{"compound": "CdBeSi₂As₄", "space_group": "I4̄, tetragonal", "system": "temperature: 600, bands: hse06, carriers: holes, doping: 19", "method": "AMSET without the carriers' screening of phonons (r²SCAN's bands fitted to HSE06's, without spin-orbit coupling)", "AMSET-predicted Seebeck coefficient α at n_h = 10¹⁹ cm⁻³ and T = 600 K [uV/K]": 416, "(S²σ)_max for hole doping (AMSET, T = 600 K) [μW/(cm K²)]": 49.1, "doping-optimised p-type AMSET power factor along the most favourable axis at 600 K [μW/(cm K²)]": 51.3, "AMSET p-type PF_best/PF_worst at 600 K and the optimal doping for the best axis": 1.1, "peak p-type ZT at 600 K with an assumed lattice thermal conductivity": 1.35}
{"compound": "CuBSeS", "space_group": "Cc", "method": "rev-vdW-DF2", "formation energy from the elements [eV per atom]": -0.26}
{"compound": "ZnLiBO₃", "space_group": "Cc, monoclinic", "method": "r2SCAN", "κ_L along a at 300 K (BTE, r2SCAN) [W/(m·K)]": 6.09, "phonon thermal conductivity along b at 300 K from r²SCAN Boltzmann transport calculations [W/(m·K)]": 4.81, "c-axis lattice thermal conductivity at 300 K from the Boltzmann transport equation with r2SCAN [W/(m·K)]": 4.36, "phonon mean free path at which the normalized cumulative κ_L reaches 0.5 (BTE with r2SCAN, T = 300 K) [nm]": 45.4, "Tr(κ_L)/3 of the isotopically pure material at 300 K (BTE, r2SCAN functional) [W/(m·K)]": 4.96, "four-phonon scattering fraction for heat-carrying modes at 300 K from the Boltzmann transport equation with r2SCAN [%]": 10.0}
{"compound": "wolframite-type NbScO₄", "space_group": "P2/c, monoclinic", "method": "r²SCAN+rVV10", "calculated E_g [eV]": 3.99, "experiment": "band gap = 4.8 eV (monoclinic wolframite-type, powder, UV-vis diffuse reflectance)"}
{"compound": "CuGeAsSe", "space_group": "R3m", "method": "Boltzmann equation in r²SCAN+rVV10", "ratio of coherence conductivity κ_c to total lattice thermal conductivity κ_L at 300 K (BTE with the r2SCAN functional) [%]": 1.00, "r2SCAN BTE mode-averaged phonon linewidth normalized by frequency at 300 K [%]": 1.50}
{"compound": "B₁₃C₂", "space_group": "R3̄m, rhombohedral", "method": "r2SCAN", "phonon-limited resistivity at 300 K along the most conductive direction (r2SCAN) [uOhm cm]": 29.70}
{"compound": "iridium palladium boride (IrPdB)", "space_group": "Fdd2, orthorhombic", "method": "r2SCAN", "cell volume per atom [Å³/atom]": 12.4, "experiment": "volume = 12.26 Å³/atom (diffraction)"}
{"compound": "barium tungsten oxide (BaW₂O₆)", "space_group": "Cmcm, orthorhombic", "method": "r²SCANh", "mass density [g/cm3]": 7.96, "energy relative to competing phases [meV/atom]": 68}